When ZnSe [P6₃mc] (on the lattice of ZnS) is calculated with GGA-PBE, the bulk modulus K is 110 GPa. In the lab, unstrained ZnSe (F-43m) shows a bulk modulus of 62.4 GPa. We ran PET-OMat-S (machine-learned potential) on Co₂Ni₃Cu₂ [Cm] and found that its bulk modulus K is 180 GPa. When GeBiSbTe₄ [C2/m] is calculated with MACE-MPA-0 (machine-learned potential), the bulk modulus K is 39 GPa. When Ge₇C [Amm2] is calculated with SevenNet-l3i5 (machine-learned potential), the bulk modulus K is 64 GPa. We ran PET-OMat-S (machine-learned potential) on MgAgP [P6̄2m] and found that its bulk modulus K is 79 GPa. When BaCoOSe [Cmcm] is calculated with PET-OMat-S (machine-learned potential), the bulk modulus K is 47 GPa. When KHgSb [P6₃/mmc] is calculated with GGA-PBE, the bulk modulus K is 21 GPa. When Zn5HgS6 [P3m1] is calculated with Stillinger-Weber (force field), the bulk modulus K is 78 GPa. We ran SevenNet-0 (machine-learned potential) on SnCSi₂O₈ [C2] and found that its bulk modulus K is 32 GPa. We ran EAM (force field) on FeCoPdNi [Pmm2] and found that its bulk modulus K is 160 GPa. We ran GFN1-xTB (tight binding) on Si₃Ge₇ [R3m] and found that its bulk modulus K is 73 GPa. When LiBiSn₂O₆ [P4/mmm] is calculated with SevenNet-0+D3(BJ) (machine-learned potential), the bulk modulus K is 159 GPa. When Rb₂PbCl₆ [Fm3̄m] is calculated with GGA-PBEsol, the bulk modulus K is 13 GPa. We ran GGA-PBE on ZrCu₂Cd [Fm3̄m] and found that its bulk modulus K is 114 GPa. When InAlPSb [P3m1] is calculated with GGA-PBE, the bulk modulus K is 52 GPa. We ran SevenNet-0 (machine-learned potential) on Bi₂InGaO₆ [P6̄m2] and found that its bulk modulus K is 139 GPa. When HfSi5C6 [P3m1] is calculated with SevenNet-0 (machine-learned potential), the bulk modulus K is 207 GPa. When Sn₄PbGe₅ [R3m] is calculated with GFN1-xTB (tight binding), the bulk modulus K is 58 GPa. We ran PET-OMat-S+D3(BJ) (machine-learned potential) on Sn₃S₂Se₄ [Cm] and found that its bulk modulus K is 35 GPa. We ran PBE+D3(BJ) on MgI₂ [R3̄m] and found that its bulk modulus K is 18 GPa. When Al₂PN [P4̄m2] (on the lattice of Ga2PN) is calculated with MACE-MPA-0 (machine-learned potential), the bulk modulus K is 84 GPa. We ran PET-MAD-S 1.6 (machine-learned potential) on RbGaF4 [I-4m2] (on the lattice of CsGaF4) and found that its bulk modulus K is 8 GPa. We ran DFT-LDA on ScSn3Ge4 [Pm-3m] and found that its bulk modulus K is 70 GPa. We ran SevenNet-0 (machine-learned potential) on RuNi₆Al [P4/mmm] and found that its bulk modulus K is 218 GPa. We ran GGA-PBEsol on TiMo [Pm3̄m] and found that its bulk modulus K is 187 GPa. When Cu [Fm-3m] is calculated with r²SCAN, the bulk modulus K is 163 GPa. When it is measured, the bulk modulus is 133 GPa (fcc). We ran MACE-MPA-0 (machine-learned potential) on InGa2AlS6 [R3] and found that its bulk modulus K is 79 GPa. We ran DFT-LDA on GeSSe [P3m1] and found that its bulk modulus K is 45 GPa. We ran PET-OMAD-S+D3(BJ) (machine-learned potential) on In₄SeS₃ [Pm] and found that its bulk modulus K is 48 GPa. When HgMgC₂O₆ [R3̄] is calculated with MACE-MPA-0 (machine-learned potential), the bulk modulus K is 97 GPa. When NaAgCuF₄ [Pc] is calculated with SevenNet-l3i5 (machine-learned potential), the bulk modulus K is 42 GPa. We ran GGA-PBE on CsNaI₂ [P3̄m1] and found that its bulk modulus K is 11 GPa.